compound	space group	case	method	remark	calculated bandgap [eV]	expt.
SnPtS₄	P2/m	-1.5% biaxial strain in the (001) plane	HSE06@PBE	doubtful: the k-points may have missed a band edge, or a crossing of bands	1.19	-
GeSi₂N₄	P2₁/m	-	PBE0@PBE	-	5.73	-
CdZn₂S₃	P3m1	-	DFT (LDA)	-	1.40	-
HfSi₂O₆	C222	+3% shear strain between [001] and [100]	DFT-PBE	-	4.93	-
In2AlN3	Cmc21	at 20 GPa	HSE06@PBE	-	1.93	-
GaAl₃N₄	P1	Cm order with 42% unlike pairs	hybrid DFT (HSE06)	-	4.91	Al0.75Ga0.25N (alloy, wurtzite, P63mc): band gap 5.25 eV (film, 300 K, deep-UV photoluminescence)
Sr₂PbTiO₆	P4mm	+4.5% shear strain between [110] and [001]	DFT (LDA)	doubtful: it relaxed to a cell whose proportions differ from the given one's by over 8%	1.02	-
TaNbN₂	C2/m	+3% biaxial strain in the (001) plane, other dimensions held	DFT-PBE	-	0.00	-
ZnSnO₃	C2/m	-	PBE+D3	-	0.50	ZnSnO3 (phase not stated): band gap 3.5 eV (1e+20 carriers per cm³)
Ca₂PbSnF₈	P4mm	-	PBE+D3(BJ)	-	3.34	-
14H-SiC	-	+3% biaxial strain in the (0001) plane	PBE0@PBE	-	3.20	unstrained SiC (2H, P63mc): band gap 3.3 eV (indirect)
InAlO₃	R3c	-	LDA (VWN)	-	2.43	-
Ge₃SiO₈	R3̄	-0.8% uniaxial strain along [1-100]	DFT-PBEsol	-	1.61	-
Al2AsSb	P3m1	-	PW91	-	0.34	-
Ta₂VC₃	Immm	+0.75% biaxial strain in the (100) plane	DFT (LDA)	-	0.00	-
K₂GeBr₆	P2₁/c	-	DFT-PBE	-	1.13	-
AuAgIn₈	C222	-	DFT-PBEsol	-	0.00	-
BaPbHfZrO6	Pmmm	-	HSE06@PBE	-	4.65	-
MgCd₂HgSe₄	Pmm2	+1.5% uniaxial strain along [010]	HSE06@PBE	-	1.22	-
GeSi₅	I4̄m2	-	r²SCANh	-	1.20	-
GeSi₂O₆	C2	-	AM05	-	4.70	-
YPt₅	P6/mmm	-	DFT-PBE	-	0.00	-
Li₂BiNbO₆	R3	-	HSEsol	-	2.86	-
BaSrHfZrO₆	Pmmm	+1% uniaxial strain along [001]	B3LYP	-	5.28	-